Computed values

Calculations on Hg₃Zn₃Se₄Te₂ (No. 156) (-3% [0001] uniaxial strain) with r²SCAN yield a volume per atom of 28 Å3/atom.

With r²SCAN, we obtain for KTlCl₂ (No. 166) a second-order elastic constant C33 of 28.33 GPa, a second-order elastic constant C44 of 14.93 GPa, a ν (Hill average) of 0.319, a polycrystalline longitudinal sound velocity of 2.824 km/s, an aggregate shear-wave velocity V_S of 1.457 km/s and a Debye temperature (elastic) of 152.7 K.

Calculations on NiWS4 (P2/c) with r²SCAN yield a volumetric mass density of 6.183 g/cm³, an average nearest-neighbor distance of 2.298 Å, a cell length a of 5.153 Å, a lattice parameter b of 6.644 Å, a lattice constant c of 5.819 Å and a β (conventional cell) of 91.33 °.

As measured, Sn (Fd-3m) has a bulk modulus of 43 GPa (diamond cubic (alpha)). Calculations on alpha-Sn (Fd-3m) with PBEsol yield a bulk modulus of 43 GPa.